B11 ZrAg / revPBE / formation energy -0.1 eV/atom
AlCl3 in C2/m, No. 12 / vdW-DF2 / lattice constant a 6.089 Å / lattice constant b 10.533 Å / lattice constant c 6.249 Å / cell angle β 108.57 degrees; vs experiment: a = 5.914, b = 10.234, c = 6.148 Å (diffraction structure refinement, on the paper's own axes)
RbFeMo2O8 in P-3m1 / r2SCAN / formation energy -2.1 eV/atom
Tl4PbTe3 in I4/mcm, No. 140 / BLYP / formation energy -0.4 eV/atom
SmScO3 in Pnma, No. 62 / revTPSS / bulk modulus 171 GPa
cubic SiB6 / PBE0 / volume 10 Å³/atom; vs experiment: volume 10.06 Å³/atom (diffraction)
KBaB5O9 in P2_1/c, No. 14 / r2SCAN+rVV10 / formation energy -2.8 eV/atom
ferroselite (FeSe2) / AM05 / lattice constant a 4.716 Å / lattice constant b 5.682 Å / lattice constant c 3.542 Å; vs experiment: a = 4.8, b = 5.782, c = 3.583 Å (diffraction, on the paper's own axes)
LiOH in P4/nmm, No. 129 / PBEsol / lattice constant a 3.520 Å / lattice constant c 4.288 Å; vs experiment: a = 3.546, c = 4.334 Å (red PbO type)
smithsonite (ZnCO3) in R-3c / PBE0 / elastic constant C33 158 GPa / elastic constant C44 41.9 GPa / elastic constant C66 70.5 GPa
brucite Mg(OH)2 / r2SCAN+D4 / elastic constant C33 73.5 GPa / elastic constant C44 30.2 GPa / elastic constant C66 63.2 GPa; vs experiment: C33 46.3 GPa (brucite, trigonal, single crystal, 300 K, Brillouin scattering), C44 21.7 GPa (brucite, trigonal, single crystal, 300 K, Brillouin scattering)
RuO2 in Pa-3, No. 205 / PBE / spin moment of Ru 0.00 μB
cubic spinel ZnGa2O4, geometry optimized with r2SCAN / AFQMC (remark: in a supercell of 14 atoms, carried to the infinite crystal by the RPA) / volume 10 Å³/atom
Th7Rh3 in P6_3mc, No. 186 / RPBE / formation energy -0.6 eV/atom; vs experiment: formation enthalpy -757.3 kJ/mol (hexagonal, 298 K)
normal spinel MgAl2O4, geometry optimized with r2SCAN / r2SCAN with independent particles and HSE06's gap, at long wavelengths / refractive index 1.67 / birefringence 0.000; vs experiment: refractive index 1.72 (spinel, visible light)
CdSiP2 in I-42d, No. 122 / MS2 / isotropic shear modulus 42.5 GPa / isotropic Young's modulus 109 GPa / isotropic Poisson's ratio 0.287 / elastic constant C11 129 GPa / elastic constant C12 61.9 GPa / elastic constant C13 69.0 GPa
Li2In2GeSe6 in Cc / HSE06 / lattice constant a 12.875 Å / lattice constant b 7.556 Å / lattice constant c 12.794 Å / cell angle β 109.71 degrees; vs experiment: a = 12.723, b = 7.453, c = 12.67 Å (single crystal, 296 K, single-crystal diffraction, on the paper's own axes)
AlB2-type VB2 in P6/mmm, No. 191 / HSE06 / volume 8 Å³/atom; vs experiment: volume 7.82 Å³/atom (diffraction)
CaCu5-type LaNi5 / vdW-DF2 / spin moment of Ni 0.37 μB
geikielite (MgTiO3) in R-3, No. 148, geometry optimized with r2SCAN / B3LYP / calculated band gap 5.6 eV; vs experiment: band gap 3.7 eV (geikielite)
OsO2 in P4_2/mnm, No. 136 / PBE0 / calculated least direct gap 1.31 eV
Bi4Si3O12 in I-43d, No. 220 / RPBE / electronic permittivity 4.04
orthoferrite TbFeO3 / r2SCAN+rVV10 / lattice constant a 5.597 Å / lattice constant b 7.581 Å / lattice constant c 5.263 Å; vs experiment: a = 5.598, b = 7.642, c = 5.329 Å (powder XRD, on the paper's own axes)
schafarzikite (FeSb2O4) / optB86b-vdW / volume 15 Å³/atom; vs experiment: volume 15.60 Å³/atom (diffraction)